Calculated properties

cubic Rb₃TeH (space group Pm-3m); PET-OMat-S+D3(BJ) (machine-learned potential); formation energy per atom: -0.72 eV/atom
SnGe3 (space group R-3m); PBEsol; formation energy per atom: 0.04 eV/atom
monoclinic Ba₂Ca₂Au₄As₃P (space group Cm); PET-OMAD-S (machine-learned potential); formation energy per atom: -0.90 eV/atom
orthorhombic Sb₂Se₃ (antimony selenide) (space group Fdd2); r2SCAN; formation energy per atom: -0.19 eV/atom [experimental value: Sb2Se3 (Pnma): formation enthalpy = -127.7 kJ/mol (298 K)]
GaAlNSb (space group P3m1); r2SCAN; formation energy per atom: -0.37 eV/atom
trigonal In₃Al₃N₂As₄ (space group P3m1); rMS-RPBEl; formation energy per atom: -0.07 eV/atom
half-Heusler LiAlSi; AM05; formation energy per atom: -0.16 eV/atom
monoclinic TeO₂ (tellurium dioxide) (space group C2); optB88-vdW; formation energy per atom: -1.17 eV/atom [experimental value: TeO2 (P41212): formation enthalpy = -77.75 kcal/mol, or -1.124 eV/atom (298 K)]
orthorhombic MnPbSeTe (space group Pmn2₁); r2SCAN+rVV10 (remark: not the ground state); formation energy per atom: -0.61 eV/atom
trigonal Pd₂In₃ (space group P-3m1); HSE06; formation energy per atom: -0.66 eV/atom [experimental value: formation enthalpy = -285 kJ/mol (at 300 K, by direct drop calorimetry)]
orthorhombic K₃AuO₂ (space group Ibam); PBEsol; formation energy per atom: -1.01 eV/atom
tetragonal Ca₂PtH₄ (space group I4/mmm); BEEF-vdW; formation energy per atom: -0.60 eV/atom
orthorhombic Au₃Pd (space group Pmm2); r2SCAN; formation energy per atom: -0.06 eV/atom [experimental value: Au3Pd (alloy, Fm-3m): formation enthalpy = -32 kJ/mol (298 K, direct reaction calorimetry)]
triclinic TlGa₃Te₄S₄ (space group P1); N12; formation energy per atom: -0.04 eV/atom
NaAuF6 (space group R-3); r2SCAN; formation energy per atom: -1.60 eV/atom
cubic CsRbO (space group F-43m); HSE06; formation energy per atom: -0.86 eV/atom
LuPdAs (space group Pnma); PBEsol; formation energy per atom: -1.18 eV/atom
trigonal RbAg₃Te₂ (space group P-3m1); WC (remark: doubtful: it relaxed to a cell whose proportions differ from the given one's by over 8%); formation energy per atom: -0.23 eV/atom
cubic Ni₇Au (space group Fm-3m); MACE-MPA-0 (machine-learned potential); formation energy per atom: 0.09 eV/atom
tetragonal Sc₄PdHg (space group P4/mmm); PBEsol; formation energy per atom: -0.44 eV/atom
triclinic ZnScTlSSe₃ (space group P1); PBEsol; formation energy per atom: -0.74 eV/atom
hexagonal Ti₆InGa (space group P-6m2); HSE06; formation energy per atom: -0.23 eV/atom
SiO2 (space group I-4); PBEsol; formation energy per atom: -2.85 eV/atom [experimental value: SiO2 (phase not stated): formation enthalpy = -910.9 kJ/mol (298 K)]
In3Ga2B2P7 (space group R3m); PET-OMat-S (machine-learned potential); formation energy per atom: -0.02 eV/atom
tetragonal MgZn₃O₄ (space group P-4m2); LDA; formation energy per atom: -2.00 eV/atom
tetragonal TiRuNiAl (space group P4mm); MACE-MPA-0 (machine-learned potential); formation energy per atom: -0.65 eV/atom
half-Heusler TaIrGe; RPA@r2SCAN; formation energy per atom: -0.63 eV/atom
tetragonal MgZnS₂ (space group I-42d); PBEsol; formation energy per atom: -1.11 eV/atom
trigonal Zr₄V₂C₃ (space group P31m); r2SCAN; formation energy per atom: -0.54 eV/atom
Sn5S2Te3 (space group Cm); PBEsol+SOC (remark: doubtful: it includes the strain energy of another functional's geometry); formation energy per atom: -0.32 eV/atom
ScRuGa (space group P-62m); PET-OMat-S (machine-learned potential); formation energy per atom: -0.59 eV/atom
tetragonal Zr₃TaV₄Ge₄ (space group I4mm); HSE06; formation energy per atom: -0.75 eV/atom